Calculated properties

IrCo2Ni [P3m1], [1-100] axis strained by +1%, remaining dimensions unchanged by PET-OMat-S (machine-learned potential) -> energy relative to the unstrained cell 1.423 meV/atom, uniaxial stress, positive in tension 3.715 GPa
PtAgCuAl [Pmmm] by DFT-PBEsol -> transverse speed of sound in a polycrystal 2.094 km/s, elastic Debye temperature 290.2 K
ordered Sn0.5Si0.5O2 [C2], under an applied pressure of 3 GPa by DFT-PBE (remark: doubtful) -> hole mass (harmonic mean over directions) 5.865 m_e
ordered Sc0.5In0.25Al0.25N [P2/m] by DFT-PBE -> shortest distance from N to its first shell of neighbours 2.144 Å, longest distance from N to its first shell of neighbours 2.318 Å
Ga5AlP6 [Cm], biaxial ε∥ = +1%, (001) plane by PBE0@PBE -> calculated band gap 2.88 eV
zinc-blende GaP [F-43m] by DFT-r2SCAN -> hole mass (harmonic mean over directions) 0.223 m_e, shear modulus (Hill average) 56.01 GPa, Young's modulus (Hill average) 139.3 GPa, elastic constant C11 143.0 GPa, elastic constant C12 64.07 GPa, elastic constant C44 70.84 GPa [measured: hole mass = 0.67 m_e (300 K), shear modulus = 56.5 GPa, Young's modulus = 142 GPa, C11 = 140.5 GPa (298 K), C12 = 65.2 GPa (zinc blende), C44 = 70.33 GPa (single crystal, 300 K)]
LiBi [P4/mmm] by PET-MAD-S 1.6 (machine-learned potential) -> shear modulus (Hill average) 11.64 GPa, Young's modulus (Hill average) 31.56 GPa, elastic constant C11 90.42 GPa, elastic constant C12 19.26 GPa, elastic constant C13 19.82 GPa, elastic constant C33 45.19 GPa
hexagonal delafossite ScCuO2, under an applied pressure of 3 GPa by DFT-PBE -> lattice constant a 3.218 Å, lattice constant c 11.43 Å, density 4.552 g/cm³, mean distance to the nearest neighbour 1.906 Å, mean distance from the Sc site to its 6 nearest neighbours 2.121 Å [measured: ScCuO2 (P63/mmc) at ambient pressure: a = 3.217, c = 11.405 Å (200 K, diffraction)]
SnGeSi [Imm2], [100] axis strained uniaxially by +1% by LAK -> volume 27.0 Å³/atom
Nb5MoN6 [Amm2], [010] axis strained uniaxially by +2% by DFT-PBE -> calculated band gap 0.00 eV
RbGaCuAs2 [P-4m2] by DFT (LDA) -> lattice constant a 3.871 Å, lattice constant c 8.399 Å, density 4.864 g/cm³, mean distance to the nearest neighbour 2.638 Å, shortest distance from Rb to its first shell of neighbours 3.286 Å, longest distance from Rb to its first shell of neighbours 3.286 Å
NaCl-type LuBi, [111] axis strained uniaxially by +0.8% by MACE-MPA-0 (machine-learned potential) -> energy relative to the unstrained cell 0.302 meV/atom, uniaxial stress, positive in tension 0.410 GPa